Simulation summary

PET-MAD-S 1.6 (machine-learned potential) predicts that CaZnBiF (P4/nmm) has an average volume per atom of 21.0 Å³ per atom.
r2SCAN gives MoN3Nb2 (#189) an average volume per atom of 10.6 Å³ per atom.
PBE gives AlIn2O6Sc (#8) (-1% uniaxial strain along [100]) an average volume per atom of 13.0 Å³ per atom.
r2SCAN predicts that AuSn2Sb2 (C222) (-1.5% uniaxial strain along [100]) has an average volume per atom of 26.3 Å³ per atom.
PBEsol predicts that AsBCa (#12) (-2.4% biaxial strain in the (001) plane) has an average volume per atom of 20.1 Å³ per atom.
PBEsol predicts that MoO6W (#25) has an average volume per atom of 13.9 Å³ per atom.
MACE-MPA-0 (machine-learned potential) predicts that Al4As2PSb (#25) (-1% uniaxial strain along [001]) has an average volume per atom of 23.9 Å³ per atom.
PBE predicts that AlInN2 (#156) has an average volume per atom of 13.3 Å³ per atom.
LDA predicts that Mg2Zn3O5 (R-3m) (at 3 GPa) has an average volume per atom of 9.1 Å³ per atom.
PET-MAD-S 1.6 (machine-learned potential) gives GeSiO4 (P21) (-0.8% uniaxial strain along [001]) an average volume per atom of 14.4 Å³ per atom.
Stillinger-Weber (force field) gives CdHg4S6Zn (#8) an average volume per atom of 24.1 Å³ per atom.
MACE-MPA-0 (machine-learned potential) gives CoFe3Ni4Pd4 (#25) (-0.8% biaxial strain in the (001) plane) an average volume per atom of 12.8 Å³ per atom.
PET-OMAD-S (machine-learned potential) gives N3PW (#38) an average volume per atom of 13.3 Å³ per atom.
PBE predicts that MgO3Zn2 (#5) has an average volume per atom of 12.3 Å³ per atom.
PBE+D3(BJ) predicts that Pt2SSe2Te (Pm) (-3.6% biaxial strain in the (100) plane) has an average volume per atom of 20.2 Å³ per atom.
PBE predicts that Si4Ti2WZr (#6) has an average volume per atom of 15.3 Å³ per atom.
SevenNet-0 (machine-learned potential) gives Ti2CrN3 (Immm) (-1.6% biaxial strain in the (001) plane) an average volume per atom of 9.2 Å³ per atom.
PET-OMat-S (machine-learned potential) predicts that O4VW (#119) (started as I-4m2) has an average volume per atom of 12.7 Å³ per atom.
LDA predicts that alpha-molybdenum ditelluride (+1.2% uniaxial strain along [1-100]) has an average volume per atom of 24.2 Å³ per atom. When unstrained MoTe2 (P63/mmc) is measured, the volume is 24.96 Å³/atom (diffraction).
LDA gives Al2GaInO6 (#8) (-1.5% biaxial strain in the (010) plane) an average volume per atom of 10.3 Å³ per atom.
PBEsol predicts that Al2Re (#164) has an average volume per atom of 14.3 Å³ per atom.
PBE gives zinc blende aluminum phosphide (#216) (+1.2% biaxial strain in the (110) plane) an average volume per atom of 21.3 Å³ per atom.
MACE-MPA-0 (machine-learned potential) gives AsGa3Sb2 (#156) (-0.75% biaxial strain in the (0001) plane) an average volume per atom of 27.5 Å³ per atom.
r2SCAN gives GeTiO4 (P312) (-1% biaxial strain in the (0001) plane) an average volume per atom of 20.8 Å³ per atom.